First-principles data

body-centered cubic Ag$_{3}$PO$_{4}$, uniaxial strain ∥ [001]: +1.6% by HSE06 hybrid DFT -> volume 14.0 Å³/atom; vs lab value: unstrained Ag3PO4 (P-43n): volume = 13.68 Å³/atom (diffraction)
Sb2AsSe2 (C2/m) by rev-vdW-DF2 -> volume 26.2 Å³/atom
BaSrTaNbO6 (F-43m) by DFT (PBEsol) -> volume 13.3 Å³/atom
Ni$_{3}$Zn$_{2}$Sn (P$\bar{3}$m1) by PET-OMat-S (machine-learned potential) -> volume 13.3 Å³/atom
KScSeTe (R3m) by rVV10 -> volume 29.6 Å³/atom
ThZrTiO6 (Cm), -1.6% uniaxial strain along [100] by DFT (PBEsol) -> volume 13.5 Å³/atom
IrRh$_{5}$Al$_{8}$ (P2/m), -1.5% (001) biaxial strain by r2SCAN meta-GGA -> volume 14.4 Å³/atom
Sr2Au3AlGe4 (P-4m2) by SevenNet-0 (machine-learned potential) -> volume 22.0 Å³/atom
BaTiO$_{3}$ (P3m1) by DFT (PBEsol) -> volume 13.5 Å³/atom; vs lab value: BaTiO3 (R3m): volume = 12.83 Å³/atom (diffraction)
clinopyroxene MnGeO$_{3}$, magnetic ordering: ferromagnetic by r2SCAN meta-GGA -> volume 11.9 Å³/atom; vs lab value: MnGeO3 (Pbca): volume = 12.20 Å³/atom (diffraction)
ZrSnSe$_{2}$S$_{2}$ (P$\bar{4}$), under 4.5 GPa pressure by rSCAN -> volume 25.8 Å³/atom
Fe$_{3}$Sn (Pm$\bar{3}$n) by r2SCAN meta-GGA -> volume 14.1 Å³/atom; vs lab value: Fe3Sn (P63/mmc): volume = 13.98 Å³/atom (diffraction)
S (P2$_{1}$/c), -3.6% (100) biaxial strain by r2SCAN+D3(BJ) -> volume 23.6 Å³/atom; vs lab value: unstrained S (P21/c): volume = 24.41 Å³/atom (diffraction)
δ-TiH2 (Fm-3m), +2% uniaxial strain along [110] by DFT-LDA -> volume 6.8 Å³/atom; vs lab value: unstrained TiH2 (Fm-3m): volume = 7.25 Å³/atom (diffraction)
ZrTi2Zn3 (P4/mmm) by DFT (PBEsol) -> volume 15.8 Å³/atom
Ga$_{2}$AlN$_{3}$ (Cm) by MACE-MPA-0 (machine-learned potential) -> volume 11.4 Å³/atom